Computed values

Within EAM (force field), Ag5Pd3 in I4/mmm, no. 139 (remark: without LO-TO splitting) is found to have a highest Γ-point phonon frequency of 201 cm⁻¹.

Lu3ZrTe4 in Pm-3m, no. 221 was studied in PET-OMAD-S (machine-learned potential) (remark: without LO-TO splitting), where its highest Γ-point phonon frequency equals 153 cm⁻¹.

Within DFT-PBE, CsYMoWO8 in P3m1, no. 156 (remark: without LO-TO splitting) is found to have a highest Γ-point phonon frequency of 965 cm⁻¹.

Within WC, hexagonal cadmium(II) telluride (under 1 GPa) (remark: without LO-TO splitting) is found to have a highest Γ-point phonon frequency of 160 cm⁻¹. Experiment gives CdTe (F-43m) at ambient pressure a highest zone-centre phonon of 141 cm⁻¹ (Raman scattering).

Within PET-OMat-S (machine-learned potential), KPd2As2 in P4/mmm, no. 123 (remark: without LO-TO splitting) is found to have a highest Γ-point phonon frequency of 202 cm⁻¹.

Zr3Si3N8 in Imm2, no. 44 (cell parameters taken from Ge3Si3N8) was studied in DFT-PBE (remark: without LO-TO splitting), where its highest Γ-point phonon frequency equals 1065 cm⁻¹.

Within rigid-ion Morse (force field), zirconium orthogermanate in Pmmm, no. 47 (remark: without LO-TO splitting) is found to have a highest Γ-point phonon frequency of 1043 cm⁻¹. In experiments on ZrGeO4 (I41/a), the highest zone-centre phonon is 802 cm⁻¹ (powder, Raman spectroscopy).

CuPt-type InGaP2 was studied in DFT-PBEsol (remark: without LO-TO splitting), where its highest Γ-point phonon frequency equals 351 cm⁻¹. Experiment gives InGaP2 (alloy, F-43m) a highest zone-centre phonon of 372 cm⁻¹ (infrared transmission).

Within DFT-PBE, SnSiC2 in P63mc, no. 186 (biaxially strained by -0.8% in the (0001) plane) (remark: without LO-TO splitting) is found to have a highest Γ-point phonon frequency of 862 cm⁻¹.

Within PET-MAD-S 1.6+D3(BJ) (machine-learned potential), copper monobromide-IV (remark: without LO-TO splitting) is found to have a highest Γ-point phonon frequency of 171 cm⁻¹. Experimentally, CuBr (F-43m) has a highest zone-centre phonon of 135 cm⁻¹ (77 K, inelastic neutron scattering).

Ti2Ta2Co5Ni in P4mm, no. 99 was studied in PET-OMat-S (machine-learned potential) (remark: without LO-TO splitting), where its highest Γ-point phonon frequency equals 273 cm⁻¹.

Within SevenNet-l3i5+D3(BJ) (machine-learned potential), Al2PSb in R3m, no. 160 (+2.4% [1-100]/[11-20] shear strain) (remark: without LO-TO splitting) is found to have a highest Γ-point phonon frequency of 395 cm⁻¹.